MgHgSe2 [P3m1, No. 156] by DFT-PBEsol (remark: doubtful; without LO-TO splitting) -> highest zone-center phonon 275 cm-1
cubic perovskite PbSnO3, 3 GPa by SevenNet-l3i5 (machine-learned potential) (remark: without LO-TO splitting) -> highest zone-center phonon 654 cm-1
FeNiSi4 [R-3m, No. 166] by MACE-MPA-0 (machine-learned potential) (remark: without LO-TO splitting) -> highest zone-center phonon 303 cm-1
Ni6CSi2 [P-62m] by PET-OMat-S (machine-learned potential) (remark: without LO-TO splitting) -> highest zone-center phonon 511 cm-1
ScAlGaN3 [C2/c, No. 15] by PET-MAD-S 1.6 (machine-learned potential) (remark: without LO-TO splitting) -> highest zone-center phonon 721 cm-1
Ca2Ti2MnO8 [C2/m], +2% biaxial strain in the (001) plane, other dimensions held by DFT-PBEsol (remark: without LO-TO splitting) -> highest zone-center phonon 653 cm-1
Hg6S2Se3Te [P3m1] by PET-MAD-S 1.6 (machine-learned potential) (remark: without LO-TO splitting) -> highest zone-center phonon 245 cm-1
Mg2Cl3Br [P3m1] by PET-OMat-S+D3(BJ) (machine-learned potential) (remark: without LO-TO splitting) -> highest zone-center phonon 380 cm-1
KTaO3 [Pm-3m], +1.6% biaxial strain in the (001) plane by DFT-PBEsol (remark: without LO-TO splitting) -> highest zone-center phonon 534 cm-1 [experiment: unstrained KTaO3 (Pm-3m): highest zone-centre phonon = 543 cm⁻¹ (powder, 300 K, infrared reflectivity)]
HfZrCN [P4/mmm, No. 123], 4.5 GPa by DFT-PBE (remark: without LO-TO splitting) -> highest zone-center phonon 553 cm-1
rock-salt ScN by RPBE (remark: without LO-TO splitting) -> highest zone-center phonon 280 cm-1 [experiment: ScN (Fm-3m): highest zone-centre phonon = 340.7 cm⁻¹ (film, spectroscopic ellipsometry)]
InAlAsSb [R3m, No. 160] by PBE+D3(BJ) (remark: without LO-TO splitting) -> highest zone-center phonon 353 cm-1
Cd2SSe [R3m, No. 160], under biaxial strain of -3% in the (0001) plane, other dimensions fixed by SevenNet-l3i5+D3(BJ) (machine-learned potential) (remark: without LO-TO splitting) -> highest zone-center phonon 284 cm-1
GeSi4C4Sn [P3m1] by SevenNet-0 (machine-learned potential) (remark: without LO-TO splitting) -> highest zone-center phonon 827 cm-1
Al4Sb3N [P-43m, No. 215], using the Ga4Sb3N cell parameters by PET-OMat-S (machine-learned potential) (remark: without LO-TO splitting) -> highest zone-center phonon 422 cm-1
Pb6OSe5 [C2/m, No. 12] by SevenNet-0 (machine-learned potential) (remark: without LO-TO splitting) -> highest zone-center phonon 282 cm-1